First-principles data

## InGaSe2 [R3m]
GW (G0W0@r2SCAN) results
theoretical band-gap energy: 1.54 eV

## CaGdCu2Ge2 [P-3m1]
r2SCAN results
theoretical band-gap energy: 0.00 eV

## Sr4OI6 [P6_3mc]
G0W0 with spin-orbit coupling results
theoretical band-gap energy: 5.58 eV

## AgRuF6 [P42/mcm]
r2SCAN results
theoretical band-gap energy: 1.25 eV

## NaTlSe2 [R-3m]
HSE06 results
theoretical band-gap energy: 0.74 eV

## NaWF7 [R3]
DD-r2SCANH with spin-orbit coupling results
theoretical band-gap energy: 10.03 eV

## BeHfF6 [Fm-3m]
r2SCAN results
theoretical band-gap energy: 8.04 eV

## Sr2MgPt3 [R-3m]
PBE results
theoretical band-gap energy: 0.00 eV

## BaGe2S5 [Fd-3m]
DD-r2SCANH with spin-orbit coupling results
theoretical band-gap energy: 4.12 eV

## LiSrAs [P-6m2]
HSEsol results
theoretical band-gap energy: 1.18 eV

## ZrSeS [Pnma]
HSE06 results
theoretical band-gap energy: 1.37 eV
lab value: ZrSeS (P-3m1): band gap = 1.46 eV (single crystal, n-type, approximate)

## Li2CoBr4 [Cmmm]
r2SCAN+U results
theoretical band-gap energy: 2.82 eV

## KCd4Sb3 [R-3m]
HSE06 results
theoretical band-gap energy: 0.06 eV

## Cs3NiO2(O2) [P-1]
r2SCAN+U results
theoretical band-gap energy: 0.10 eV

## ZrCu4Cd [F-43m]
PBE results
theoretical band-gap energy: 0.00 eV

## BaMg2F6 [P-31m]
HSE06 results
theoretical band-gap energy: 9.08 eV

## LaAsTe [Pnma]
r2SCAN results
theoretical band-gap energy: 0.23 eV

## LiSn2P2 [R-3m]
rev-vdW-DF2 results
theoretical band-gap energy: 0.00 eV

## 2H-AuAlO2 [P63/mmc]
r2SCANh results
theoretical band-gap energy: 1.72 eV

## Na2H(BH4) [I-42d]
HSE06 results
theoretical band-gap energy: 5.53 eV

## LuOBr [P4/nmm]
rev-vdW-DF2 results
theoretical band-gap energy: 4.06 eV

## TcGaSi [P4/nmm]
r2SCAN results
theoretical band-gap energy: 0.56 eV

## MgHfO2 [P6_3/mmc]
HSE06 results
theoretical band-gap energy: 1.33 eV

## BaZnOS [Cmcm], start: r²SCAN
GW (G0W0@r2SCAN) results
theoretical band-gap energy: 3.84 eV
lab value: band gap = 3.9 eV (powder, diffuse reflectance)